Simulation summary

[DFT (PBE)] rocksalt ScP: volume = 18.8 Å³/atom; vs lab value: volume 18.74 Å³/atom (diffraction)
[DFT (PBEsol)] Sc2AlGaN4 (Pmmm): density = 4.938 g/cm³, mean distance to the nearest neighbour = 2.148 Å, lattice constant a = 3.062 Å, lattice constant b = 4.346 Å, lattice constant c = 6.131 Å, mean distance from the Al site to its 6 nearest neighbours = 2.136 Å
[DFT (PBEsol)] HfSnSe2Te2, sheet, +0.5% biaxial strain in its plane: density of states within about 0.2 eV of the Fermi level = 0.253 states/eV per atom, energy relative to the unstrained cell = 0.418 meV/atom, mean in-plane stress, positive in tension = 0.337 N/m
[r²SCAN+D3(BJ)] orthorhombic Mo3TaS8 (Imm2, No. 44), +4.5% biaxial (010) strain at constant perpendicular cell length: density of states within about 0.4 eV of the Fermi level = 0.240 states/eV per atom, energy relative to the unstrained cell = 59.23 meV/atom, mean in-plane stress, positive in tension = 10.87 GPa
[optB86b-vdW] hexagonal NbScSe4 (P-6m2, No. 187), biaxial ε_∥ = -1.2%, (0001) plane: density of states within about 0.2 eV of the Fermi level = 0.987 states/eV per atom
[MACE-MPA-0 (machine-learned potential)] trigonal ScLaO3 (P3m1, No. 156): elastic constant C11 = 152.1 GPa, elastic constant C12 = 132.8 GPa, elastic constant C13 = 62.02 GPa, elastic constant C33 = 117.5 GPa, elastic constant C44 = 45.19 GPa
[DFT (PBE)] Sr2TiSnO6 (Fm-3m) (remark: without LO-TO splitting): top optical phonon = 789 cm-1
[DFT (PBEsol)] tetragonal Mn3O4 (I4_1/amd, No. 141), +2% biaxial (100) strain at constant perpendicular cell length (remark: not the ground state; doubtful): energy relative to the unstrained cell = 7.609 meV/atom